Crystal  Symmetry  System  Functional  Result  measured
Ni₂RuAl₄  No. 160  -  BEEF-vdW  theoretical energy gap 0.00 eV  -
Sc₃Ni₂Cu  No. 164  -1.6% biaxial strain parallel to (0001)  HSE06  DOS near EF (about ±0.4 eV) 0.524 states/eV per atom; strain energy 4.724 meV/atom; mean in-plane stress σ∥ (positive = tensile) -2.843 GPa  -
Hf₆ZnBi₂  No. 189  -  PET-MAD-S 1.6 (machine-learned potential)  Voigt–Reuss–Hill shear modulus 52.87 GPa; Hill-averaged Young's modulus 136.2 GPa; C11 180.1 GPa; C12 79.83 GPa; C13 77.82 GPa; C33 139.4 GPa  -
tetragonal SnTiO3  P4mm  -  AM05  atomic volume 13.1 Å³ per atom  -
SnSb₂O₆  No. 15  -  PBEsol  ΔHf -1.39 eV atom⁻¹  -
fcc Ag  -  +1.5% biaxial strain parallel to (110)  PBEsol  DOS near EF (about ±0.2 eV) 0.265 states/eV per atom; average Fermi velocity 14.13 10⁵ m/s; strain energy 3.873 meV/atom; mean in-plane stress σ∥ (positive = tensile) 2.627 GPa  -
C6FI2N3O6  C2  +1% uniaxial strain along [001]  rVV10  atomic volume 15.9 Å³ per atom  -
Ir₃GaC  No. 221  -  AM05  ΔHf 0.35 eV atom⁻¹  -
SiO2  P6222  -  mTASK  electron band mass 0.54 m0  SiO2 (amorphous): electron mass 0.5 m_e (film, tunnelling effective mass, thermally grown thin oxide, Fowler-Nordheim tunnelling)
L12 TiPd₃  -  +2.4% biaxial strain parallel to (111)  SevenNet-l3i5 (machine-learned potential)  atomic volume 15.5 Å³ per atom  unstrained TiPd3 (Pm-3m): volume 13.94 Å³/atom (diffraction)
Ti3TaAl2N2  P-6m2  -  PBEsol  DOS near EF (about ±0.4 eV) 0.436 states/eV per atom  -
Fe₃Co₃Ni  No. 107  ε_biax = +2.4% in the (110) plane, all other strains zero  HSE06  DOS near EF (about ±0.2 eV) 0.451 states/eV per atom; spin polarization near the Fermi level -58.88 %; maximum atom-resolved spin moment 3.196 μB  -
MgNb3Ir2NiIn2  Amm2  on the lattice of MgZr3Ir2NiIn2  HSE12s  theoretical energy gap 0.00 eV  -
Hf₂Nb₂WC₅  No. 160  pressurized to 6 GPa  r2SCAN  volume change -1.919 %  -
TiNiPtAl  No. 216  -  PBEsol  ΔHf -0.81 eV atom⁻¹  -
YTlSe₂  No. 166  -  PET-OMat-S (machine-learned potential)  bulk modulus 40 GPa  -